With PBE+D3(BJ), we obtain for HfZr2TaS8 (P3m1) a formation energy of -1.51 eV/atom.
Calculations on BaSrNb2O6 (P4/mmm) with SevenNet-0 (machine-learned potential) yield a transverse speed of sound in a polycrystal of 3.428 km/s and an elastic Debye temperature of 473.9 K.
Calculations on the TiTaO4(110) surface (I41md) (7.1 Å slab) with PW91 (remark: doubtful) yield a density of states within about 0.2 eV of the Fermi level of 0.241 states/eV per atom.
With DFT (PBEsol), we obtain for the gallium monoarsenide(110) surface (4.0 Å slab) a theoretical band gap of 1.53 eV. Experimentally, bulk GaAs (zincblende, F-43m) has a band gap of 1.4 eV.
Calculations on a sheet of Ge2NI (Pmn21) (thickness 1 layer) with DFT (PBE) (remark: doubtful: it includes the strain energy of another functional's geometry) yield a formation energy of 0.13 eV/atom.
Calculations on Hf2MoWO10 (Pm) with DFT (PBEsol) yield a bulk modulus of 20 GPa.
Calculations on a neutral V_Nb center in ordered Ta0.5Nb0.5C (P-6m2) (32-atom host supercell, chemical potentials taken from the elemental phases) with DFT (PBEsol) (remark: doubtful) yield a formation energy of 4.94 eV.
Calculations on BiSbTe3 (P21/m) with PBE+D3(BJ) yield a lattice constant a of 7.499 Å, a lattice constant b of 4.326 Å, a lattice constant c of 10.30 Å, a density of 7.308 g/cm³, a mean distance to the nearest neighbour of 3.034 Å and a β of the conventional cell of 104.0 °.
Calculations on Al5InP6 (P31m) with PBE+D3 (remark: doubtful: it includes the strain energy of another functional's geometry) yield an energy of mixing from InP and AlP in the P63mc structure of 1.806 meV/atom.
With PW91, we obtain for the AlNO4(100) surface (P21) (11.6 Å slab) an ionization energy of 7.41 eV.
Calculations on the CaAg(100) surface (Cmcm) (8.2 Å slab) with DFT (r2SCAN) yield a surface energy of 0.73 J/m2.
Calculations on a neutral Fe-on-Li antisite in Li2FeCl4 (Cmmm) (28-atom cell, from the pure elements) with MACE-MPA-0 (machine-learned potential) yield a formation energy of 3.69 eV.
Calculations on a neutral V_Nb center (next to 5 C) in TiNbCN (P-6m2) (36-atom host supercell, chemical potentials taken from the elemental phases) with rev-vdW-DF2 (remark: doubtful: it includes the strain energy of another functional's geometry) yield a formation energy of 4.67 eV.
With DFT (PBE), we obtain for a neutral Cr_Ni center in Ti4CrFe2Ni (R3m) (32-atom host supercell, chemical potentials taken from the elemental phases) a formation energy of 0.85 eV.
Calculations on a sheet of GaS (P-6m2) (1 layer) with r²SCAN+D3(BJ) yield a cleavage energy of 0.27 J/m2.
With DFT (r2SCAN), we obtain for CsI3 (Pnma) a volume of 50.0 Å³/atom. Experimentally, CsI3 (Pnma) has a volume of 47.45 Å³/atom (diffraction).
With DFT (r2SCAN), we obtain for a Si_Sb center in In3P2Sb (P3m1) (1 of 4 replaced) (remark: doubtful: the moment doesn't fit the electron count, so bands are partly filled on this k-mesh) a net spin moment of the cell of 0.555 μB and a largest spin moment on one atom of 0.056 μB.
Calculations on the (10-10) surface of SnGe3 (P-3m1) (3.6 Å film, hydrogen-capped) with DFT (r2SCAN) yield an ionization energy of 4.86 eV.
Calculations on the ordered Ga0.5Al0.5Sb(11-20) surface (R3m) (4.3 Å slab) with DFT (PBE) yield a theoretical smallest direct gap of 1.473 eV.
With HSE06@PBE, we obtain for the zirconium disulphide(001) surface (P21/c) (12.4 Å slab) a theoretical band gap of 2.02 eV. In experiments on bulk ZrS2 (1T octahedral layered, P-3m1), the band gap is 1.68 eV.
Calculations on a sheet of WMoS3Se (Pm) (number of layers: 2) with optB86b-vdW (remark: doubtful) yield a mean electron effective mass of 0.52 m_e.
With CHGNet 0.3.0 (machine-learned potential), we obtain for stannous sulfide (Pnma) (remark: doubtful: it relaxed to a cell whose proportions differ from the given one's by over 8%) a volume of 25.7 Å³/atom. In experiments on it, the volume is 24.31 Å³/atom (diffraction).
With SevenNet-0 (machine-learned potential), we obtain for the B27 iron monoboride(001) surface (4.0 Å slab) a surface energy of 2.61 J/m2.
Calculations on the ordered Cs0.5Li0.5Br(100) surface (P4/nmm) (13.1 Å slab) with PBE+D3 yield an ionization energy of 5.98 eV.
Calculations on the beta-GaAlO3(100) surface (17.7 Å slab) with DFT-LDA yield a theoretical smallest direct gap of 3.187 eV. When GaAlO3 (alloy, R-3c) is measured, the band gap is 6.45 eV (film, XPS energy-loss onset).
Calculations on Y2Sc2Si3 (P-6m2) with PET-OMat-S (machine-learned potential) (remark: without LO-TO splitting) yield a highest zone-center phonon frequency of 362 cm-1.
Calculations on the beta-trisilicon tetranitride(0001) surface (5.8 Å slab) with DFT-LDA yield an electron affinity of 4.15 eV. Experiment gives Si3N4 (amorphous) an electron affinity of 2.1 eV.
Calculations on ZnCdAl4O8 (F-43m) with DFT (PBEsol) (remark: doubtful) yield a hole mass (harmonic mean over directions) of 0.888 m_e.
Calculations on a neutral H_i center in MoVS2Se2 (P-6m2) (24 atoms per supercell) with PBE+D3(BJ) yield a largest shift of a host atom of 0.208 Å.
With DFT (PBE), we obtain for double perovskite Ba2CaMoO6 (remark: doubtful: it includes the strain energy of another functional's geometry) a formation energy of -2.73 eV/atom.
Calculations on ordered SnS1.5Se0.5 (Cm) with PBE+D3(BJ) (remark: doubtful) yield a mean electron effective mass of 0.35 m_e.
Calculations on the wurtzite indium monophosphide(11-20) surface (P63mc) (4.2 Å slab) with HSE06@PBE yield an electron affinity of 3.32 eV. Experimentally, InP (cubic, F-43m) has an electron affinity of 4.4 eV.